First-principles data

| formula | symmetry | system | functional | remark | result | expt. |
|---|---|---|---|---|---|---|
| CuHg<sub>2</sub>BSeS<sub>3</sub> | P1, No. 1 | - | PBEsol | - | energy of mixing ΔE<sub>mix</sub> (reference states: CuHg<sub>2</sub>BS<sub>4</sub> and CuHg<sub>2</sub>BSe<sub>4</sub>, both in space group I-4) 0.376 meV per atom | - |
| Sr<sub>2</sub>IrZn(11-20) slab | R3m, No. 160 | 6.5 Å film | HSE06 | - | work function 2.90 eV | - |
| Cu2ZnGeTe4 | I-4 | B substituting for Zn, 1 in 5 | MS0 | doubtful: it includes the strain energy of another functional's geometry | substitution energy E<sub>sub</sub> 2.37 eV | - |
| KN<sub>2</sub>O<sub>2</sub>SF<sub>5</sub> | P2<sub>1</sub>/m, No. 11 | P replacing O (PO) (2-fold site), 1 in 8 | HSE06+D3(BJ) | - | calculated widest DOS gap near the Fermi level E<sub>F</sub> 2.513 eV; calculated gap between the highest occupied and lowest unoccupied levels 2.513 eV; net spin magnetization integrated over the cell 1 μB; largest local spin magnetic moment μ<sub>spin</sub> 0.265 μB | - |
| Ba<sub>4</sub>Ru<sub>3</sub>O<sub>10</sub> | Cmce, No. 64 | In replacing Ru (InRu) (site 1 of 2), 1 in 6 | PBEsol | doubtful: the cells may be in different spin or electronic states, so their differences needn't come from the stated change | net spin magnetization integrated over the cell 2.879 μB | - |
| Nb<sub>2</sub>VCr | Cmmm, No. 65 | - | HSE06 | - | density of states within about 0.4 eV of the Fermi energy 1.032 states/eV per atom | - |
| A15 Nb<sub>3</sub>Rh | - | Zr replacing Nb (ZrNb), 1 in 24 | PET-MAD-S 1.6 (machine-learned potential) | - | substitution energy E<sub>sub</sub> 0.11 eV | - |
| Ti<sub>2</sub>AlN(10-10) slab | P6<sub>3</sub>/mmc, No. 194 | 7.7 Å film | HSE06 | - | calculated band-gap energy 0.00 eV | bulk Ti2AlN (MAX phase, P63/mmc): band gap 0 eV (a metal, no gap) |
| Ca<sub>4</sub>S<sub>3</sub> | R-3m, No. 166 | - | SevenNet-0 (machine-learned potential) | - | volume per atom 26.9 A^3/atom | - |
| NiAs-type CoSb(11-20) slab | P6<sub>3</sub>/mmc, No. 194 | 9.6 Å film | r2SCAN | - | calculated band-gap energy 0.00 eV | - |
| AlGa<sub>2</sub>S<sub>3</sub> | Cm, No. 8 | - | TPSSh | - | calculated band-gap energy 2.58 eV | - |
| cubic Laves phase TiCr<sub>2</sub> | - | vanadium replacing Ti, 1 in 8 | r2SCAN | - | substitution energy E<sub>sub</sub> 0.32 eV | - |
| La3RhPt2Sn3 | P-62m | (10-10) surface, 6.6 Å film | r2SCAN | - | surface energy σ 1.17 J/m2 | - |
| EuZnSbF | - | (100) film, about 8 Å thick, with As for the outermost Sb | PBEsol | - | electron affinity (EA) 2.42 eV | - |
| Mg9Si5 | P63/m | Al substituting for Si (site 2 of 3), 1 in 10 | PBEsol+D3 | doubtful: it includes the strain energy of another functional's geometry | substitution energy E<sub>sub</sub> 0.73 eV | - |
| Ru<sub>2</sub>Si | C2/m, No. 12 | - | HSE06 | doubtful: it includes the strain energy of another functional's geometry | formation enthalpy -0.48 eV per atom | - |
| fluorite-type PtAl<sub>2</sub> | Fm-3m, No. 225 | vanadium replacing Pt, 1 in 8 | TM | - | density of states within about 0.4 eV of the Fermi energy 0.493 states/eV per atom; electron spin polarization in an energy window around E<sub>F</sub> -3.13 %; net spin magnetization integrated over the cell 1.349 μB; largest local spin magnetic moment μ<sub>spin</sub> 0.970 μB | - |
| scheelite-type ScVO<sub>4</sub> | - | - | r²SCAN+D3(BJ)-ATM | - | calculated lowest direct band-gap energy E<sub>dir</sub> 2.769 eV | ScVO4 (I41/amd): optical gap 3.49 eV (77 K, lowest band of the luminescence excitation spectrum) |
| Y3Pt2AuZn3 | P31m | - | AM05 | - | density of states within about 0.4 eV of the Fermi energy 0.648 states/eV per atom | - |
| Sn<sub>2</sub>SiGeN<sub>4</sub> | Cm, No. 8 | - | PBEsol | - | formation enthalpy -0.29 eV per atom | - |
| kyanite (Al<sub>2</sub>SiO<sub>5</sub>) | - | Ru replacing Si (RuSi) (site 1 of 2), 1 in 4 | r2SCAN | - | cell parameter a 5.593 Å; cell length b 7.215 Å; c 7.931 Å; average bond length at the dopant site (4 nearest neighbors) 1.864 Å; relative variation of the volume per atom 3.021 % | - |
| FeCo<sub>5</sub>(010) slab | Cmmm, No. 65 | 21.0 Å film | HSE06 | - | work function 4.10 eV | - |
| Cd3Zn2S3Te2 | I-4m2 | (100) surface, 4.2 Å film | HSE06 | - | calculated band-gap energy 2.35 eV | - |
| Y<sub>5</sub>Co<sub>2</sub>Si | Fmmm, No. 69 | Fe replacing Co (FeCo) (site 1 of 2), 1 in 8 | r2SCAN | - | average distance from the dopant site to its nearest neighbor 2.246 Å | - |